Computed values

[r²SCAN] ZrCuAl2 (R-3m): volume = 16 Å³ per atom
[r²SCAN] Sr3Au4In2 (C2/m): volume = 27 Å³ per atom
[r²SCAN+rVV10] TlAgHg2Cl8 (#2): volume = 26 Å³ per atom
[r²SCAN+rVV10] Co(SCN)2 (C2/m): volume = 15 Å³ per atom [measured: volume = 16.72 Å³/atom (300 K, diffraction)]
[r²SCAN] V2AlSb3 (#115): volume = 19 Å³ per atom
[r²SCAN] K3VMo3O13·2H2O (#12): volume = 13 Å³ per atom [measured: volume = 13.09 Å³/atom (293 K, diffraction)]
[r²SCAN] Sr2InIrO6 (#12): volume = 13 Å³ per atom
[r²SCAN] Ba8In2Sn (#71): volume = 44 Å³ per atom